Calculations on CsCuH3O3 (Cmcm) with r2SCAN+rVV10 yield a volume of 13.0 Å³ per atom.

With r2SCAN, we obtain for BeCu3LuS4 (Pc) a density of 5.49 g/cm³ and a cohesive energy of 4.47 eV/atom.

With r2SCAN, we obtain for CuAl (Cmcm) a density of 5.65 g/cm³, an energy above competing phases of 54 meV/atom, a cohesive energy of 3.93 eV/atom and a states at Fermi level of 0.24 per eV per atom. As measured, CuAl (η, C2/m) has a density of 5.31 g/cm³.

With r2SCAN+rVV10, we obtain for BiS2Tl (C2/c) a net moment of 0.00 μB per atom.

With vdW-DF3-opt2, we obtain for I4LaTh (Pmma) a volume of 37.2 Å³ per atom.

With PBEsol+DMFT at 600 K, we obtain for paramontroseite O2V a magnetic ions' share of the states at the poorer edge of the gap by DMFT, taken as 0 if there is no gap or a wide band sets it of 0.0 %.

Calculations on F7Mn2Mo (C2) with r2SCAN+U yield a largest atomic moment of 4.17 μB, a magnetisation of 0.00 T and a lead of parallel spins over the best other order of -30 meV per magnetic atom.

With r2SCAN+U, we obtain for FeNaO2 (I-42d) a density of 3.42 g/cm³ and an energy above competing phases of 13 meV/atom. In the lab, FeNaO2 (phase not stated) shows a density of 4.05 g/cm³.

Calculations on CrF4 (P2_1/c) with r2SCAN+U yield a net moment of 0.00 μB per atom.

Calculations on Cm2RuSi3 (Fmmm) with r2SCAN yield a volume of 19.9 Å³ per atom.

With r2SCAN+rVV10, we obtain for NiO3Rb2 (Cmcm) a calculated least direct gap of 0.29 eV.

Calculations on layered Li2MnO3 (C2/m) with HSE06 yield a calculated band gap of 4.10 eV. Experimentally, it has an optical gap of 2.03 eV (roughly, at an unstated temperature, from the optical absorption edge).

Calculations on RbAlI4 (P42/nmc) with optB86b-vdW yield a density of 3.59 g/cm³ and an energy above competing phases of 49 meV/atom.

With r2SCAN, we obtain for Cd3CuKS4 (Cm) a net moment of 0.00 μB per atom.

Calculations on Li3LuO3 (R-3) with HSEsol yield a calculated least direct gap of 6.29 eV, a density of 5.64 g/cm³ and an energy above competing phases of 40 meV/atom.

Calculations on LiNi2O6Ti (R3) with r2SCAN yield a volume of 9.3 Å³ per atom.

With r2SCAN, we obtain for IrNb2Os4Ta (Pmmm) a volume of 15.5 Å³ per atom.

Calculations on BaFeO3 (Cm) with r2SCAN+U yield an energy of formation of -2.20 eV per atom.

With r2SCAN+rVV10, we obtain for TlB3O5 (C2/c) a bulk modulus of 77 GPa.

With r2SCAN, we obtain for Ge3NiY (Cmmm) a net moment of 0.00 μB per atom.

Calculations on CoLi2NiO4 (P2/m) with r2SCAN+U yield a density of 4.97 g/cm³ and an energy above competing phases of 10 meV/atom.

With r2SCAN, we obtain for Li4MgO3 (C222_1) a volume of 9.1 Å³ per atom.

Calculations on C2Fe3Mn4Zn (I4/mmm) with r2SCAN yield a calculated band gap of 0.00 eV.

Calculations on GdC2 (I4/mmm) with r2SCAN yield a volume of 14.5 Å³ per atom.

With r2SCAN+rVV10, we obtain for FOTi (P2_1/m) a net moment of 0.00 μB per atom.

Calculations on weberite-type AlF7Na2Ni with r2SCAN+U yield an energy of formation of -3.17 eV per atom.

Calculations on Ga3LaNi (I4mm) with r2SCAN yield a volume of 18.7 Å³ per atom.

Calculations on rhombohedral AgSbTe2 with r2SCAN yield a density of 7.09 g/cm³, an energy above competing phases of 17 meV/atom, a cohesive energy of 2.59 eV/atom and a states at Fermi level of 0.222 per eV per atom. Experimentally, AgSbTe2 (Fm-3m) has a density of 7.12 g/cm³ (composition possibly Ag19Sb29Te52).

Calculations on rhombohedral Bi2Se3 (R-3m) with HSE06 yield a calculated band gap of 0.88 eV. Measurements on Bi2Se3 (R-3m) find a band gap of 0.2 eV (trigonal layered, optical measurement).

Calculations on tetragonal InLiO2 with r2SCAN yield a net moment of 0.00 μB per atom.

With HSE06, we obtain for KLaTe4 (P4/nbm) a calculated band gap of 0.98 eV.

Calculations on CaO6SrZr2 (Pmc2_1) with r2SCAN yield a calculated least direct gap of 4.47 eV.